Simulation summary

With r2SCAN+U, we obtain for VCr₂O₆ [P2₁] a volume of 9.7 Å³/atom.
With r2SCAN+rVV10, we obtain for ordered Hg₀.₅Cd₀.₅Se [I4̄2d] (spin polarization neglected) a volume of 29.5 Å³/atom.
Calculations on Zr₄EuS₅ [P6̄m2] with r2SCAN yield a volume of 18.9 Å³/atom.
With r2SCAN+U, we obtain for FeFrF₃ [C2/m] a volume of 17.8 Å³/atom.
With r2SCAN, we obtain for SnMoMn₂ [I4/mmm] a volume of 15.9 Å³/atom.
Calculations on MnKTe₂ [I4̄m2] with r2SCAN yield a volume of 33.7 Å³/atom.
Calculations on MnVO3 [Pna21] with r2SCAN yield a volume of 10.8 Å³/atom.
Calculations on UNi2 [P6/mmm] with r2SCAN yield a volume of 14.7 Å³/atom. In experiments on UNi2 (P63/mmc), the volume is 14.69 Å³/atom (diffraction).
With PBE, we obtain for orthorhombic GaAgSe₂ a volume of 25.8 Å³/atom. Experimentally, GaAgSe2 (I-42d) has a volume of 24.26 Å³/atom (diffraction).
Calculations on Sr2CoSbO6 [C2/m] with r2SCAN+U yield a volume of 12.4 Å³/atom.
Calculations on ScCe₂B₅ [Pmma] with PBE yield a volume of 12.8 Å³/atom.
Calculations on Sr₂BN₂Cl [R3̄m] with PBE yield a volume of 21.1 Å³/atom. When Sr2BN2Cl (Pnma) is measured, the volume is 19.73 Å³/atom (diffraction).
Calculations on Sn₆Pt₆Ta₅ [Cm] with PBE yield a volume of 21.7 Å³/atom.
Calculations on Zr₅Mg₂O₁₂ [P1̄] with PBE yield a volume of 12.0 Å³/atom.
Calculations on IrLaS₃ [Pnma] with PBE yield a volume of 19.8 Å³/atom.
Calculations on Bi₂Cs₃Br₉ perovskite with r2SCAN yield a volume of 39.7 Å³/atom. As measured, it has a volume of 38.79 Å³/atom (diffraction).